Calculated properties

rSCAN predicts that RhMn (Pm-3m) has an average volume per atom of 13.8 A^3/atom. When it is measured, the volume is 14.20 Å³/atom (diffraction).